Simulation summary

Crystal & Space group & Method & Remark & Result & experiment \\
\hline
Sc$_{8}$RhPd$_{2}$ & C2/m & DFT (r2SCAN) & - & imaginary part of the dielectric constant due to interband transitions at 3 eV 10; imaginary part of the dielectric constant due to interband transitions at 5 eV 8.2 & - \\
AgCoSe$_{2}$ & P2$_{1}$/m & DFT (r2SCAN) & - & reflectance at a wavelength of 450 nm 37 %; reflectance at a wavelength of 550 nm 46 %; reflectance at a wavelength of 633 nm 44 %; reflectance at a wavelength of 650 nm 44 % & - \\
CeYZn$_{2}$As$_{2}$O$_{2}$ & P4mm & DFT (r2SCAN) & - & ΔE$_{f}$ -2.02 eV/atom & - \\
Ba$_{4}$LaRu$_{3}$O$_{12}$ & C2/m & DFT (r2SCAN) & - & energy separation to the next valence band of the same spin 0.26 eV & - \\
Ag2HgSnSe3S & Cm & r²SCAN+rVV10 & - & incompressibility 41 GPa & - \\
Zr$_{6}$CuZn$_{5}$ & Immm & DFT (r2SCAN) & - & ΔE$_{f}$ -0.28 eV/atom & - \\
LaAu2Al2 & I4/mmm & DFT (r2SCAN) & - & 3p-projected electron count per Al site in the occupied bands 2.3; normalized first moment of the occupied Al 3p projected density of states about E$_{F}$ -3.27 eV & - \\
ScAuSi & Pnma & DFT (r2SCAN) & - & average volume per atom 17.4 Å3/atom & ScAuSi (P-6m2): volume = 17.42 Å³/atom (diffraction) \\
Mg$_{6}$PdGa & I4/mmm & DFT (r2SCAN) & - & real permittivity ε′ at 633 nm -28; imaginary dielectric function ε$_{2}$(633 nm) 19 & - \\
Ni$_{2}$HfSb & P6$_{3}$/mmc & DFT (r2SCAN) & - & imaginary part of the dielectric constant due to interband transitions at 0.5 eV 11; imaginary part of the dielectric constant due to interband transitions at 0.75 eV 11; imaginary part of the dielectric constant due to interband transitions at 1 eV 35; imaginary part of the dielectric constant due to interband transitions at 1.25 eV 20; imaginary part of the dielectric constant due to interband transitions at 1.5 eV 17; imaginary part of the dielectric constant due to interband transitions at 2 eV 18 & - \\
Ba$_{2}$Pd$_{3}$Ga & Cmcm & DFT (r2SCAN) & - & imaginary part of the dielectric constant due to interband transitions at 3 eV 11; imaginary part of the dielectric constant due to interband transitions at 5 eV 5.5 & - \\
Sc6PtSn2 & P-62m & DFT (r2SCAN) & metallic, and in good metals electrons carry most of the heat & Pugh's ratio B/G 3.00; longitudinal sound velocity 4.47 km s⁻¹; shear wave velocity 2.15 km s⁻¹; average sound velocity 2.41 km s⁻¹; θ$_{D}$ 254 K; lower limit of lattice thermal conductivity 0.61 W/m-K & - \\
CaSn$_{2}$Sb$_{2}$ & R$\bar{3}$m & r²SCAN+rVV10 & - & CIE L* 79; a* coordinate in CIELAB color space -1; b* (CIELAB color) -6; chroma C* 6 & - \\
AgAu$_{2}$PS$_{4}$ & I222 & r²SCAN+rVV10 & - & mean energy of the filled sulfur 3p states measured from the valence band edge -3.86 eV & - \\
AgGaCr$_{4}$Se$_{8}$ & F$\bar{4}$3m & DFT (r2SCAN) & - & mean energy of the filled chromium 3d states measured from the valence band edge -2.10 eV; 4p-projected electron count per Se site in the occupied bands 4.6; mean energy of the filled selenium 4p states measured from the valence band edge -2.93 eV & - \\
Y$_{2}$Zn$_{3}$Sn$_{3}$ & Pmmm & DFT (r2SCAN) & - & elastic constant C$_{44}$ 25.4 GPa; elastic constant C$_{55}$ 32.9 GPa; elastic constant C$_{66}$ 42.4 GPa & - \\